Simulation summary

Within PBE, GaAl<sub>3</sub>P<sub>2</sub>As<sub>2</sub> (Pmm2) is found to have a static dielectric constant κ of 11.8.
HfZr3S8 (Cmmm) was studied in MACE-MPA-0 (machine-learned potential) (remark: doubtful: it relaxed to a cell whose proportions differ from the given one's by over 8%), where its G<sub>Hill</sub> equals 10.55 GPa, its VRH Young's modulus equals 30.59 GPa, its ν<sub>H</sub> equals 0.451, its speed of sound (longitudinal, polycrystalline) equals 4.934 km/s, its speed of sound (shear waves, polycrystal) equals 1.481 km/s and its θ<sub>D</sub> from the mean sound velocity equals 183.9 K.
Within PBE, rhodium metal is found to have a density of states within about 0.2 eV of the Fermi energy of 1.400 states/eV per atom, a ⟨v<sub>F</sub>⟩ of 5.798 10⁵ m/s, a G<sub>Hill</sub> of 151.2 GPa, a VRH Young's modulus of 378.4 GPa, a C11 of 406.8 GPa and a C12 of 177.4 GPa. In experiments on it, the shear modulus is 147 GPa (fcc, 298 K, annealed), the Young's modulus is 378.54 GPa, the C11 is 412.6 GPa (single crystal, 300 K) and the C12 is 194 GPa (fcc, 300 K).
Within r²SCAN+rVV10, MnFe<sub>6</sub>Co (P4/mmm) (ordered, space group P4/mmm, 0% unlike pairs) is found to have a calculated VBM–CBM gap of 0.00 eV.
Within PBE, HgBi<sub>2</sub> (P6/mmm) is found to have a ⟨ρλ⟩ (orientational average) of 10.93 10⁻¹⁶ Ω m², a (ρλ)_ab of 12.29 10⁻¹⁶ Ω m², a (ρλ)_c of 8.934 10⁻¹⁶ Ω m², a ν<sub>H</sub> of 0.363, a speed of sound (longitudinal, polycrystalline) of 2.315 km/s and a speed of sound (shear waves, polycrystal) of 1.073 km/s.
AlVC<sub>2</sub> (P3m1) (+1% (0001) biaxial strain) was studied in PET-OMat-S (machine-learned potential), where its V/N equals 11.4 Å³/atom.
A two-dimensional (2D) nanosheet of antimony oxysulfide (uniaxial strain of +1.2% in the sheet plane, transverse to the shortest primitive vector) was studied in LDA, where its electron affinity (EA) equals 3.72 eV.
Within PET-MAD-S 1.6 (machine-learned potential), Ca<sub>2</sub>Si<sub>3</sub>C (R32) (uniaxial strain ε = -1.2% along [1-100]) is found to have a V/N of 17.6 Å³/atom.
Within PBEsol, TaVCo<sub>6</sub> (P-6m2) (under an applied pressure of 8 GPa) is found to have a density of states within about 0.2 eV of the Fermi energy of 0.884 states/eV per atom.
Within LDA, TeSe<sub>5</sub> (C2) (ordered, space group C2, 17% unlike pairs) is found to have a calculated VBM–CBM gap of 0.21 eV.
Within PBEsol, NbCoAl (Amm2) (uniaxial strain ε = +0.5% along [010]) is found to have a lattice parameter along the a axis of 7.862 angstrom, a b lattice parameter of 5.002 angstrom, a c lattice constant of 8.366 angstrom, a density of 7.220 g cm⁻³, a ⟨d<sub>NN</sub>⟩ of 2.481 angstrom and a shortest bond length from Nb to its first coordination sphere of 2.671 angstrom.
Within PET-MAD-S 1.6 (machine-learned potential), CaTi<sub>2</sub>O<sub>5</sub> (Pmmn) (under an applied pressure of 10 GPa) (remark: doubtful: it relaxed to a cell whose proportions differ from the given one's by over 8%) is found to have a V/N of 10.9 Å³/atom.
Within r²SCAN+D3(BJ), Janus SnSSe (P3m1) is found to have a V/N of 24.5 Å³/atom.
Within PBE, NiZnSn<sub>2</sub> (P-3m1) is found to have a lattice parameter along the a axis of 4.241 angstrom, a c lattice constant of 5.071 angstrom, a density of 7.600 g cm⁻³, a ⟨d<sub>NN</sub>⟩ of 2.600 angstrom, a shortest bond length from Ni to its first coordination sphere of 2.535 angstrom and a maximum first-shell bond length around nickel of 2.664 angstrom.
Within PBE, Na<sub>2</sub>TaNbO<sub>6</sub> (R-3) (remark: doubtful) is found to have a CBM effective mass of 0.48 mₑ.
Within PBE+D3(BJ), WVS2Se2 (P3m1, no. 156) is found to have a V/N of 18.2 Å³/atom.
Within PBEsol, HfVSe4 (Cmmm) (+2% uniaxial strain along [100]) is found to have a lattice parameter along the a axis of 8.821 angstrom, a b lattice parameter of 8.808 angstrom, a c lattice constant of 3.535 angstrom, a density of 6.595 g cm⁻³, a ⟨d<sub>NN</sub>⟩ of 2.497 angstrom and a shortest bond length from Hf to its first coordination sphere of 2.572 angstrom.
Within PBEsol, WTeO<sub>6</sub> (Pmm2) is found to have a ΔE<sub>f</sub> of -1.49 eV per atom.
ordered WS0.5Se0.5Te (P3m1, No. 156) ((0001) in-plane biaxial strain of +1.5%) was studied in rev-vdW-DF2, where its CBM effective mass equals 0.59 mₑ.
zinc-blende GaAs (F-43m) was studied in vdW-DF-cx, where its G<sub>Hill</sub> equals 41.75 GPa, its VRH Young's modulus equals 103.8 GPa, its C11 equals 106.1 GPa, its C12 equals 48.24 GPa and its C44 equals 53.40 GPa. Experiment gives it a shear modulus of 46.6 GPa, a Young's modulus of 120 GPa (zincblende), a C11 of 119.1 GPa, a C12 of 53.8 GPa (zinc blende, 300 K) and a C44 of 59.4 GPa (zinc blende, 300 K).
Within PBE+D3(BJ), Bi<sub>2</sub>In<sub>2</sub>Se<sub>3</sub>Te<sub>3</sub> (Cm) is found to have a V/N of 30.1 Å³/atom.
NbCrN<sub>2</sub> (P4/mmm) (uniaxial strain ε = +1.5% along [100]) was studied in PBEsol (remark: doubtful), where its strain energy per atom equals 2.596 meV atom⁻¹.
AlCu (P-6m2) (+2% [1-100] uniaxial strain, lateral dimensions fixed) was studied in PBEsol (remark: doubtful), where its uniaxial stress (tension positive) equals 2.938 GPa.
HfMoCN (P3m1) was studied in PET-MAD-S 1.6 (machine-learned potential), where its ΔE<sub>f</sub> equals -0.87 eV per atom.
TiMoAl<sub>4</sub> (Amm2) was studied in r2SCAN, where its ΔE<sub>f</sub> equals -0.34 eV per atom.
VAl2 (I4/mmm) was studied in r2SCAN (remark: not the ground state), where its V/N equals 14.6 Å³/atom.
CuPt-ordered InGaAs<sub>2</sub> (R3m) was studied in CHGNet 0.3.0 (machine-learned potential), where its V/N equals 26.6 Å³/atom.
CCoTS (C2) was studied in PET-OMat-S (machine-learned potential), where its G<sub>Hill</sub> equals 29.59 GPa, its VRH Young's modulus equals 78.16 GPa, its highest Γ-point phonon frequency of the simulation cell equals 322.5 1/cm, its ν<sub>H</sub> equals 0.321, its speed of sound (longitudinal, polycrystalline) equals 4.966 km/s and its speed of sound (shear waves, polycrystal) equals 2.551 km/s. Measurements on Cu2CoSnS4 (I-42m) find a Young's modulus of 58.9 GPa (polycrystal, 97% dense, from ultrasonic speeds of sound). Measurements on Cu2CoSnS4 (stannite, I-42m) find a Poisson's ratio of 0.31 (ceramic, 300 K, ultrasonic), a longitudinal speed of sound of 4.398 km/s (ceramic, 97% dense, 300 K, ultrasonic) and a transverse speed of sound of 2.289 km/s (ceramic, 97% dense, 300 K, ultrasonic).
A two-dimensional (2D) nanosheet of TiSSe was studied in r2SCAN, where its density of states within about 0.2 eV of the Fermi energy equals 0.203 states/eV per atom.
Within r2SCAN, Ga<sub>3</sub>AlN<sub>2</sub>P<sub>2</sub> (Cm) (uniaxial strain ε = -1.6% along [010]) is found to have a V/N of 15.2 Å³/atom.
Within PBE0@PBE, chalcopyrite beryllium silicon nitride (uniaxial strain ε = +1.2% along [001]) is found to have a calculated VBM–CBM gap of 5.55 eV.
In<sub>3</sub>AlP<sub>4</sub> (Cm) (uniaxial strain ε = -0.8% along [001]) was studied in PBE, where its V/N equals 24.7 Å³/atom.